At the DFT-PBEsol level, TiCo3Al2 (space group P-3m1) shows a computed VBM–CBM gap of 0.00 eV.

According to GW (G0W0 from PBE), PbF2 (space group Fm-3m) has a computed VBM–CBM gap of 6.23 eV. In experiments on PbF2 (Fm-3m), the band gap is 5.0 eV (CaF2 type, approximate).

At the AM05 level, cubic SrHfO3 (space group Pm-3m) shows a computed VBM–CBM gap of 3.64 eV. In the lab, it shows a band gap of 6.1 eV (cubic perovskite).

According to r2SCANh, LuSc3Ga2Al2O12 (space group R3) (-1.2% uniaxial strain along [0001]) has a computed VBM–CBM gap of 5.97 eV.

According to DFT-PBE, In5Ga3N8 (space group Cmm2) (remark: doubtful: the gap is so narrow that the bands may be crossed or inverted) has a computed VBM–CBM gap of 0.13 eV.

At the SCAN level, ScTe (space group P63/mmc) (ε_[0001] = +3%, uniaxial) shows a computed VBM–CBM gap of 0.00 eV.

According to optB88-vdW, WMo3N4 (space group C2/m) (ε_[010] = +3%, uniaxial) has a computed VBM–CBM gap of 0.00 eV.

According to GW (G0W0 from PBE), SnSiO4 (space group Cmmm) has a computed VBM–CBM gap of 4.19 eV.

At the HSE06@PBE level, MgCdZn2O4 (space group P3m1) (-0.5% isotropic strain within the (0001) plane) shows a computed VBM–CBM gap of 1.83 eV.

At the DFT-r2SCAN level, Ba2SnTiO6 (space group P4mm) (shear strain of +1.5% between the [001] and [100] directions) shows a computed VBM–CBM gap of 3.03 eV.

At the PBE+D3(BJ) level, In3GaTe2S2 (space group P3m1) (+1.5% isotropic strain within the (0001) plane) shows a computed VBM–CBM gap of 0.25 eV.

At the DFT-PBEsol level, CoNi2Al6 (space group I4/mmm) shows a computed VBM–CBM gap of 0.00 eV.

At the GW (G0W0 from PBE) level, CdI2-type NiO2 (-1.5% isotropic strain within the (0001) plane) shows a computed VBM–CBM gap of 1.62 eV.

At the DFT (LDA) level, HfZr2TiN4 (space group Pmm2) (+1.5% biaxial strain in the (001) plane) shows a computed VBM–CBM gap of 0.00 eV.

According to HSE06@PBE, MgCdZn4O6 (space group Cm) (+5.4% shear strain between [001] and [010]) has a computed VBM–CBM gap of 2.47 eV.

At the HSE06@PBE level, Sn2WSiO8 (space group R3m) shows a computed VBM–CBM gap of 3.01 eV.

At the DFT-HSE06 level, Pb2MgS2Se (space group P3m1) shows a computed VBM–CBM gap of 0.92 eV.

At the DFT (LDA) level, MnLaYO4 (space group I4mm) shows a computed VBM–CBM gap of 0.00 eV.

According to revPBE, CoNi3Ge2Si2 (space group Pm) (+2.4% isotropic strain within the (001) plane) has a computed VBM–CBM gap of 0.00 eV.

According to DFT (LDA), SnGe3 (space group P63mc) (under uniaxial strain of +3% in the [0001] direction, other dimensions fixed) has a computed VBM–CBM gap of 0.00 eV.

According to DFT-PBEsol, Mg4SSeTe2 (space group Pm) has a computed VBM–CBM gap of 1.56 eV.

At the LAK level, ZnRh2O4 spinel shows a computed VBM–CBM gap of 1.59 eV. Experimentally, it has a band gap of 2.2 eV (spinel, approximate value).

According to PBE0, rock-salt PbTe (space group Fm-3m) (+2% isotropic strain within the (001) plane) has a computed VBM–CBM gap of 1.77 eV. As measured, unstrained PbTe (rock salt, Fm-3m) has a band gap of 0.19 eV (4 K, earlier experiment).

At the revPBE level, YTaO4 (space group P21) shows a computed VBM–CBM gap of 3.15 eV. In the lab, YTaO4 (phase not stated) shows an optical gap of 5.2 eV (luminescence excitation spectrum).